Simulation summary

Compound & Space group & Theory & V/N [A^3/atom] & experimental value \\
\hline
Gd2 O15 W4 & P2$_{1}$/c & r²SCAN & 16.3 & - \\
Ag2 Ge1 S1 Se2 & Cmc2$_{1}$ & r2SCAN+rVV10 & 23.9 & - \\
PbC4NH5S2 & P-1 & r2SCAN+rVV10 & 12.3 & volume = 12.70 Å³/atom (diffraction) \\
CsV(SO4)2 & P-3 & r2SCAN+U & 15.3 & - \\
Mg2 Te3 Zn1 & Cc & r2SCAN+rVV10 & 31.6 & - \\
Ga2 S3 & I4$_{1}$md & r2SCAN+rVV10 & 23.9 & Ga2 S3 (Cc): volume = 21.34 Å³/atom (294 K, diffraction) \\
Ag1 Cl6 Ir1 Rb2 & Fm-3m & r2SCAN+rVV10 & 25.0 & - \\
O7 Tl4 V2 & P-3m1 & r²SCAN & 18.3 & volume = 18.17 Å³/atom (293 K, diffraction) \\